Calculated properties

PET-OMat-S (machine-learned potential) predicts that IrNiSi [P4/nmm, No. 129] has a formation energy of -0.5 eV/atom.
PBEsol+DMFT predicts that Ba2CoZnSe6 [Fm-3m, No. 225] has a highest long-lived on-site d-electron moment in the paramagnetic (PM) phase of 0.776 μB, a maximum equal-time d-shell moment of 1.508 μB and a quasiparticle mass renormalisation of 1.436.
DFT-r2SCAN gives IrCo2Cu2Al [Imm2, No. 44] (at 3 GPa) a density of states within about 0.2 eV of the Fermi energy of 0.729 states/eV per atom, a spin polarisation in the vicinity of the Fermi level of -48.58 % and a maximum atom-resolved spin moment of 1.791 μB.
HSE06+D3 predicts that Zr3PtS6Se2 [P3m1, No. 156] (-1.5% biaxial strain in the (0001) plane) has a theoretical band-gap energy of 1.0 eV.
DFT-PBEsol gives FeCo4Ni8 [C2/m, No. 12] (remark: without LO-TO splitting) an ω_max(Γ) of 289 1/cm.
DFT-r2SCAN predicts that strontium arsenide [Fdd2, No. 43] has a G_Hill of 13.70 GPa, an E_Hill of 35.72 GPa, an energy per atom referenced to the P-3m1 structure of 76.24 meV/atom, a polycrystalline Poisson's ratio ν (Hill average) of 0.304 and a polycrystalline longitudinal elastic wave velocity v_l of 3.621 km/s.
sX-LDA gives CsInBiH [P3m1, No. 156] (-1% biaxial strain in the (0001) plane) a lowest photon energy hν with α ≥ 10 μm⁻¹ of 1.738 eV, a reflectance R at λ = 589 nm of 31.13 %, a 589 nm refractive index of 3.384, an optical extinction coefficient at a wavelength of 589 nm of 0.661, a 193 nm refractive index of 0.749 and an optical extinction coefficient at a wavelength of 193 nm of 1.621.
PBEsol+D3(BJ) gives C14N2H6SeO [P1, No. 1] (remark: doubtful) a directionally averaged hole effective mass (harmonic mean) of 0.525 m_e.
rev-vdW-DF2 gives SiSb4Te7 [P-3m1, No. 164] a G_Hill of 24.04 GPa, an E_Hill of 58.99 GPa, an elastic stiffness coefficient c11 of 78.02 GPa, an elastic stiffness coefficient c12 of 18.30 GPa, an elastic stiffness coefficient c13 of 23.74 GPa and an elastic stiffness coefficient c33 of 45.07 GPa.
PET-MAD-S 1.6 (machine-learned potential) gives TiGa2F8 [C2/m, No. 12] (remark: without LO-TO splitting) an ω_max(Γ) of 615 1/cm.
r²SCAN+rVV10 predicts that HfTiMo2O10 [P-1] (+0.8% uniaxial strain along [001]) has a strain energy of 0.748 meV/atom and a uniaxial stress (tension positive) of 2.100 GPa.
DFT-HSE06 predicts that Lu5CSe4 [I4, No. 79] (on the lattice of La5CSe4) has a density of states within about 0.2 eV of the Fermi energy of 0.509 states/eV per atom.
WC gives rock-salt niobium carbide a density of states within about 0.2 eV of the Fermi energy of 0.361 states/eV per atom and a Fermi velocity averaged over the Fermi surface of 8.155 10⁵ m/s.
HISS+SOC gives KrF3 [P21/c, No. 14] (remark: doubtful) a directionally averaged hole effective mass (harmonic mean) of 8.049 m_e.
mTASK gives LaNa2BiS4 [P-1, No. 2] a theoretical direct band gap of 3.847 eV.
SCAN gives MnAl2 [P4/mmm, No. 123] (on the lattice of MnGa2) a density of states within about 0.2 eV of the Fermi energy of 0.420 states/eV per atom, a Fermi velocity averaged over the Fermi surface of 5.392 10⁵ m/s, a spin polarisation in the vicinity of the Fermi level of -14.37 % and a maximum atom-resolved spin moment of 2.186 μB.
DFT-HSE06 predicts that BaNa2GeSSe3 [Cmc21] has a theoretical band-gap energy of 2.8 eV.
DFT-PBEsol gives TiFe2CoNi [P4mm] (on the lattice of MnFe2CoNi) a net magnetization of 1.0 μB/atom.
DFT-r2SCAN gives Sc5Sb4S [Immm] (-2.4% uniaxial strain along [010], other dimensions held) a density of states within about 0.2 eV of the Fermi energy of 0.254 states/eV per atom, a strain energy of 8.159 meV/atom and a uniaxial stress (tension positive) of -4.624 GPa.
rVV10 predicts that GaSb5Te9 [P3m1, No. 156] has a lowest optical-branch frequency at the BZ center (negative for an imaginary mode) of -27.12 1/cm.
TPSS gives Ba2ScBiO6 [R-3, No. 148] (remark: doubtful) a directionally averaged hole effective mass (harmonic mean) of 1.360 m_e.
BLYP gives Ir5Ni [Amm2, No. 38] (at 8 GPa) a density of states within about 0.2 eV of the Fermi energy of 1.313 states/eV per atom.
DFT-r2SCAN predicts that KB2SbO6 [R-3, No. 148] has an elastic stiffness coefficient c33 of 58.70 GPa, an elastic stiffness coefficient c44 of 21.94 GPa, a polycrystalline Poisson's ratio ν (Hill average) of 0.252, a polycrystalline longitudinal elastic wave velocity v_l of 5.690 km/s, a shear sound speed (polycrystalline) of 3.277 km/s and a θ_D^el of 466.1 K.
When Al2Ge2O7 (C2/c) is measured, the volume is 11.39 Å³/atom (diffraction). MACE-MPA-0 (machine-learned potential) predicts that Al2Ge2O7 [C2/c, No. 15] has a V/N of 12 Å³/atom.
r²SCAN+D3(BJ) gives selenium [C2221, No. 20] (-3% uniaxial strain along [010], other dimensions held) (remark: doubtful: it relaxed to a cell whose proportions differ from the given one's by over 8%) an effective mass of electrons of 0.68 m_e.
In the lab, unstrained Si (phase not stated) shows a smallest direct gap of 3.4 eV (4.2 K, at Γ point). GW (G₀W₀@PBE) predicts that Si [C2/m] (+2.4% biaxial strain in the (010) plane) has a theoretical direct band gap of 1.504 eV.
PET-OMat-S+D3(BJ) (machine-learned potential) predicts that lithium thiogallate [I-42d, No. 122] has a lowest optical-branch frequency at the BZ center (negative for an imaginary mode) of 114.5 1/cm.
LMBJ gives Zn2BeCd3Se6 [P3m1, No. 156] an effective mass of electrons of 0.20 m_e.
vdW-DF2 gives ZnPb2S2Se [C2, No. 5] (remark: without LO-TO splitting) an ω_max(Γ) of 249 1/cm.
As measured, Li2BaSiO4 (P63cm) has a volume of 12.55 Å³/atom (298 K, diffraction). rigid-ion Morse (force field) predicts that lithium barium orthosilicate [I-42m, No. 121] has a V/N of 12 Å³/atom.
MACE-MPA-0 (machine-learned potential) predicts that Zr3PtNiCuAl3 [P-6, No. 174] has a lowest optical-branch frequency at the BZ center (negative for an imaginary mode) of 101.4 1/cm.
r²SCAN+rVV10 gives Mo8Cr [I4/mmm, No. 139] (-1% biaxial strain in the (001) plane) a density of states within about 0.2 eV of the Fermi energy of 0.564 states/eV per atom, a strain energy of 5.584 meV/atom and a mean in-plane stress σ_∥ (positive = tensile) of -6.078 GPa.